Simulation summary

Cs2H4AsP [Imm2] by DFT (LDA) -> V/N 20 Å3/atom
NiAuAl2 intermetallic [P3m1] by SevenNet-l3i5 (machine-learned potential) (remark: without LO-TO splitting) -> top zone-centre optical mode 377 cm^-1
GaB2As3 [I-4m2] by DFT-r2SCAN (remark: without LO-TO splitting) -> top zone-centre optical mode 657 cm^-1
PtAu2 intermetallic [P-3m1] by DFT-r2SCAN -> V/N 17 Å3/atom
In2Al2N3As [Pm] by DFT-HSE06 -> V/N 15 Å3/atom
ordered ZrS1.5Te0.5 [P3m1], (0001) biaxial strain, ε = -1% by rVV10 (remark: without LO-TO splitting) -> top zone-centre optical mode 322 cm^-1
SrBi2O4 [C2/m], +1% uniaxial strain along [001] by PET-MAD-S 1.6+D3(BJ) (machine-learned potential) -> ΔE vs. the undeformed cell 0.206 meV atom⁻¹, uniaxial tensile stress (negative in compression) 0.354 GPa
PtAl7 intermetallic [Fm-3m] by r²SCAN+SOC (remark: doubtful) -> electronic density of states near the Fermi level (within about 0.2 eV) 0.410 states/eV per atom
CsI3 [R-3m] by PET-OMat-S (machine-learned potential) -> V/N 52 Å3/atom; vs observed: CsI3 (Pnma): volume 47.45 Å³/atom (diffraction)
MgZn3Ge4As8 [P1], same cell size and shape as MgZn3Si4As8 by DFT-r2SCAN -> min. optical phonon freq. at Γ (imag. as negative) 51.54 cm^-1
Sr2AlAsO6 [Fm-3m] by DFT-r2SCAN -> V/N 11 Å3/atom
BeHg4Se5 [I-4], -1% biaxial strain in the (001) plane by PET-OMAD-S (machine-learned potential) (remark: without LO-TO splitting) -> top zone-centre optical mode 449 cm^-1
lead gallium aluminum selenide PbGaAlSe4 [P4/nbm], same cell size and shape as PbGaAlS4 by DFT-HSE06 (remark: without LO-TO splitting) -> top zone-centre optical mode 419 cm^-1
Li2Ca2BrCl5 [P1] by SevenNet-0 (machine-learned potential) -> K0 17 GPa
strontium lanthanum hafnium oxide SrLa2HfO6 [R3] by MACE-MPA-0 (machine-learned potential) -> K0 107 GPa
tin lead silicide Sn2PbSi5 [P-42m], uniaxially strained by -2.25% along [001], zero transverse strain by DFT-HSE06 -> calculated band gap 0.4 eV